PET-OMat-S+D3(BJ) (machine-learned potential) predicts that Cl8SbTa (P2) has a volume per atom of 29 Å3/atom.
GGA-PBEsol predicts that layered hexagonal scandium nitride has a volume per atom of 13 Å3/atom. When ScN (Fm-3m) is measured, the volume is 10.94 Å³/atom (diffraction).
MACE-MPA-0 (machine-learned potential) predicts that TmYAg2 (Fm-3m) (+1.5% biaxial strain in the (111) plane) has a volume per atom of 24 Å3/atom.
GGA-PBE gives As7Ga3In4 (R3m) (R3m order with 14% unlike pairs) a volume per atom of 27 Å3/atom.
r²SCAN gives AsGa3P2 (Imm2) (-2.4% uniaxial strain along [001]) a volume per atom of 21 Å3/atom.
CHGNet 0.3.0 (machine-learned potential) gives Al2B3N5 (R3m) a volume per atom of 8 Å3/atom.
CHGNet 0.3.0 (machine-learned potential) gives O5VW (I4mm) (at 5 GPa) a volume per atom of 16 Å3/atom.
Stillinger-Weber (force field) predicts that Cd2HgS2Se (P3m1) has a volume per atom of 26 Å3/atom.
AM05 predicts that B2 PdTi has a volume per atom of 15 Å3/atom. When it is measured, the volume is 16.08 Å³/atom (diffraction).
PET-OMat-S (machine-learned potential) predicts that Al2NiZn (P2_1/m) (+1% biaxial strain in the (010) plane) has a volume per atom of 14 Å3/atom.
GGA-PBEsol predicts that Pt3Ni5Si4 (P3m1) (+0.75% biaxial strain in the (10-10) plane) has a volume per atom of 12 Å3/atom.
LAK predicts that GeLi2O6Te (R3) has a volume per atom of 10 Å3/atom.
PBE+D3(BJ) predicts that Mo2S6W (P3m1) (-1% uniaxial strain along [11-20]) has a volume per atom of 17 Å3/atom.
PET-OMAD-S (machine-learned potential) predicts that ordered MgGe0.5Si0.5N2 (P2_1) (+1% biaxial strain in the (010) plane) has a volume per atom of 11 Å3/atom.
PET-OMat-S (machine-learned potential) gives cubic perovskite SrNbO3 (Pm-3m) a volume per atom of 14 Å3/atom. In experiments on SrNbO3 (Pnma), the volume is 13.07 Å³/atom (diffraction).
PBEsol+D3 predicts that potassium nitrite (Imm2) has a volume per atom of 18 Å3/atom. Experiment gives KNO2 (Cm) a volume of 18.41 Å³/atom (diffraction).